At the r2SCANh level, Sn8MoO12(SO4)7 (space group C2) shows a theoretical Eg (with SOC) of 4.49 eV, a theoretical density of 4.21 g/cm^3 and a formation energy with respect to competing phases of 38 meV/atom. At the r2SCAN+U level, BaNi4O8 (space group R-3m) shows a shear elastic modulus of 46 GPa and a Young's modulus E of 118 GPa. At the r2SCAN+U level, NiMgLa2O6 (space group R-3) shows an elongation of the equilibrium crystal shape of 1, an ECS flatness of 1.01, a percentage of total facet area from the dominant form in the equilibrium morphology of 48 %, an average surface energy γ_avg of the Wulff particle of 1.41 J m-2, an E_f of a 5 nm nanoparticle of -2.699 eV per atom and an equilibrium morphology sphericity of 0.92. According to r2SCAN meta-GGA, SnBaTeO6 (space group P312) has an E_f of -1.96 eV per atom. According to r2SCAN meta-GGA, Pd4SrSi4 (space group I4/m) has a shear elastic modulus of 41 GPa and a Young's modulus E of 110 GPa. At the HSE06 hybrid DFT level, TiLaKO4 (space group P4/nmm) shows a theoretical band gap Eg of 4.14 eV. As measured, TiLaKO4 (P4/nmm) has a band gap of 4.09 eV (powder). According to HSE06 hybrid DFT, AlGaCu2SeS3 (space group P1) has a theoretical direct band gap of 2.38 eV. At the G0W0 with spin-orbit coupling level, strontium orthoborate (space group R-3c) shows a theoretical band gap Eg of 7.38 eV. According to r2SCAN meta-GGA, the (001) face of Mg2BN2Br (space group C2/c) has a surface energy per unit area of 0.58 J m-2. At the r2SCAN meta-GGA level, ReZr7Hf8O32 (space group P1) shows an atomic volume of 11.3 Å3/atom. According to the study of adsorption in HSE06 (starting from r2SCAN+rVV10's structures), the (11-20) face of SnAg3Li3 (space group R3m) has a hybrid-DFT (HSE06) adsorption energy for *H of -0.22 eV. According to r2SCAN+rVV10, Mo2AuBiO8 (space group C2/m) has an electron effective mass of 2.82 m_0.